| formula | space group | system | functional | remark | atomic volume [A^3/atom] | measured |
|---|---|---|---|---|---|---|
| scheelite lutetium orthovanadate | - | - | PET-MAD-S 1.6 (machine-learned potential) | - | 11.3 | LuVO4 (I41/amd): volume = 12.80 Å³/atom (298 K, diffraction) |
| Si2 Ta1 Zr1 | R-3m, #166 | +2% biaxial strain parallel to (0001) | r2SCAN meta-GGA | - | 18.4 | - |
| InAlPSb | P3m1 | +2% biaxial strain in the (10-10) plane | DFT (PBE) | - | 28.7 | - |
| Al1 Cu2 O4 Sc1 | P-3m1, #164 | - | PBE+U+D3(BJ)-ATM | - | 11.5 | - |
| B1 Sc1 Se3 | I-4m2, #119 | -1.5% biaxial strain parallel to (001) | PET-MAD-S 1.6 (machine-learned potential) | - | 20.2 | - |
| Cd4SeTe3 | R3m | at 2 GPa | DFT (PBE) | - | 33.1 | - |
| Bi1 Mn1 S3 | C2/m, #12 | +1.5% biaxial strain parallel to (010) | rev-vdW-DF2 | - | 22.0 | - |
| cesium lead iodide (CsPbI3) | Amm2, #38 | - | DFT (PBE) | doubtful | 50.9 | CsPbI3 (Pnma): volume = 44.51 Å³/atom (295 K, diffraction) |
| Ge1 O6 Pb2 | C2, #5 | - | MACE-MPA-0 (machine-learned potential) | - | 13.8 | - |
| lead(IV) sulfide (PbS2) | P42/nmc, #137 | - | LDA+SOC | - | 24.4 | - |
| wurtzite InP | P63mc | +1% biaxial strain in the (0001) plane | PBE+D3(BJ) | - | 26.4 | unstrained InP (F-43m): volume = 25.41 Å³/atom (diffraction) |
| D022 vanadium trialuminide | - | +2.4% biaxial strain parallel to (001) | r2SCAN meta-GGA | - | 15.0 | - |
| Ba3 Hf2 O9 Zr1 | P4/mmm, #123 | - | DFT (PBEsol) | - | 14.5 | - |
| rock-salt LaSb | Fm-3m | - | r2SCAN meta-GGA | - | 35.3 | volume = 34.35 Å³/atom (diffraction) |
| distrontium cuprate (Sr2CuO3) | Immm, #71 | -2.4% biaxial strain parallel to (001) | PET-OMat-S (machine-learned potential) | - | 14.4 | unstrained Sr2CuO3 (Immm): volume = 14.54 Å³/atom (diffraction) |
| tetragonal perovskite barium titanate | - | - | DFT (PBE) | - | 13.4 | volume = 12.81 Å³/atom (298 K, diffraction) |
| 2H-copper gallium oxide | - | -0.5% biaxial strain parallel to (0001) | DFT (PBE) | - | 11.3 | unstrained CuGaO2 (R-3m): volume = 11.32 Å³/atom (diffraction) |
| Fe3 Mn1 Ni4 | I4/mmm, #139 | - | MEAM (force field) | - | 11.5 | - |
| trigonal tellurium | - | - | SevenNet-0+D3(BJ) (machine-learned potential) | doubtful | 31.0 | volume = 34.00 Å³/atom (diffraction) |
| cubic strontium stannate | - | - | MACE-MPA-0 (machine-learned potential) | - | 13.9 | SrSnO3 (Pnma): volume = 13.13 Å³/atom (diffraction) |
| ordered Ga0.5Al0.5N | Pmn21, #31 | -1.2% [100] uniaxial strain | PET-OMat-S (machine-learned potential) | - | 11.1 | - |
| ordered PbS0.4Se0.4Te0.2 | Amm2, #38 | - | PET-OMAD-S (machine-learned potential) | - | 28.5 | - |
| Mo1 N3 Zr2 | P-3m1, #164 | -1.6% [0001] uniaxial strain | DFT (PBEsol) | - | 11.0 | - |
| Cd1 Mg1 O3 Zn1 | P3m1, #156 | - | revPBE | - | 14.1 | - |